{"compound": "Mg3VO4", "space_group": "R-3m, rhombohedral", "method": "r2SCAN, at 300 K with vibrations", "vibrationally corrected r²SCAN volume at room temperature [Å3/atom]": 9.55}
{"compound": "NaCl-type BaO", "method": "r2SCAN, at 300 K with vibrations", "vibrationally corrected r²SCAN volume at room temperature [Å3/atom]": 21.62}
{"compound": "LiBO2", "space_group": "Pna21", "experiment": "LiBO2 (P21/c): volume = 9.26 Å³/atom (diffraction)", "method": "r2SCAN, at 300 K with vibrations", "vibrationally corrected r²SCAN volume at room temperature [Å3/atom]": 7.30}
{"compound": "KBe2(BO3)F2", "space_group": "R32, rhombohedral", "experiment": "volume = 11.78 Å³/atom (diffraction)", "method": "r2SCAN+rVV10, at 300 K with vibrations", "vibrationally corrected r²SCAN volume at room temperature [Å3/atom]": 11.55}
{"compound": "Cs2GeF6", "space_group": "Fm-3m, cubic", "experiment": "volume = 20.18 Å³/atom (diffraction)", "method": "r2SCAN+rVV10, at 300 K with vibrations", "vibrationally corrected r²SCAN volume at room temperature [Å3/atom]": 20.10}
{"compound": "BeGeN2", "space_group": "Pna2_1, orthorhombic", "method": "r2SCAN, at 300 K with vibrations", "vibrationally corrected r²SCAN volume at room temperature [Å3/atom]": 9.29}
{"compound": "TbRhBi", "space_group": "P6_3mc, hexagonal", "method": "r2SCAN, at 300 K with vibrations", "vibrationally corrected r²SCAN volume at room temperature [Å3/atom]": 23.22}
{"compound": "Pr2CoAlO6", "space_group": "R-3, rhombohedral", "method": "r2SCAN, at 300 K with vibrations", "vibrationally corrected r²SCAN volume at room temperature [Å3/atom]": 10.88}